* Mg1 Sn1 Zn1 in P6_3/mmc: DFT-LDA formation energy 0.0 eV per atom
* Al1 B4 Mn2 W1 in Pmmm: r2SCAN meta-GGA formation energy -0.3 eV per atom
* W2TiSe6 in P-6m2: rVV10 formation energy -0.6 eV per atom
* CdGa2O4 in R3m: DFT-LDA (remark: doubtful: it includes the strain energy of another functional's geometry) formation energy -2.0 eV per atom; vs expt.: CdGa2O4 (Fd-3m): formation enthalpy -1355 kJ/mol (298 K)
* Ni3 Se4 V1 in P-42m: PET-OMat-S (machine-learned potential) formation energy -0.4 eV per atom
* Cl5 Cs2 Rh1 in P4/mmm: WC (remark: doubtful: it includes the strain energy of another functional's geometry) formation energy -1.6 eV per atom
* S1 Sn1 Te1 in R-3m: DFT-LDA formation energy -0.2 eV per atom
* Ag1 Ru1 in R-3m: DFT-LDA (remark: doubtful: it includes the strain energy of another functional's geometry) formation energy 0.6 eV per atom
* Au1 Co3 Sn6 in R-3m: DFT (PBEsol) formation energy -0.1 eV per atom
* Cd1 Hg2 S2 Se1 in R3m: DFT (PBEsol) formation energy -0.3 eV per atom
* bismuth telluride in I4_1md: PET-OMat-S (machine-learned potential) formation energy 0.0 eV per atom; vs expt.: Bi2Te3 (R-3m): formation enthalpy -79.21 kJ/mol (powder, 298 K, EMF of concentration cells)
* Co1 In5 Pd4 in P4/mmm: DFT-LDA (remark: doubtful: it includes the strain energy of another functional's geometry) formation energy -0.4 eV per atom
* C1 Ge3 Pb2 in P3m1: MACE-MPA-0 (machine-learned potential) formation energy 0.5 eV per atom
* ZrRuCoGe in F-43m: r2SCAN meta-GGA formation energy -0.5 eV per atom
* F1 K3 O4 Se1 in I4/mcm: LAK (remark: doubtful: it includes the strain energy of another functional's geometry) formation energy -1.9 eV per atom
* PtAs in P63/mmc: PET-OMat-S (machine-learned potential) formation energy -0.2 eV per atom